Simulation summary

evGW0@PBEsol run on WZ InP, (101̄0) in-plane biaxial strain of -3% finished: calculated minimum direct band gap = 1.387 eV; vs experimental value: InP (P63mc): band gap = 1.42 eV (nanostructure, 300 K, photoluminescence)
LDA+SOC run on L12 Ni3Ge in Pm-3m, -4.5% biaxial strain in the (111) plane finished: Fermi velocity averaged over the Fermi surface = 1.636 10⁵ m/s
r²SCAN run on BAl₃Sb₄ in R3m, No. 160, at 1.5 GPa (remark: without LO-TO splitting) finished: highest Γ-point phonon frequency = 554 cm^-1
r²SCAN run on Ga₂Te₅ in I4/m, No. 87 finished: shear modulus (VRH average) = 17.89 GPa, aggregate Young's modulus Y (VRH) = 40.75 GPa, C11 = 41.59 GPa, C12 = -3.34 GPa, C13 = 9.44 GPa, C33 = 65.17 GPa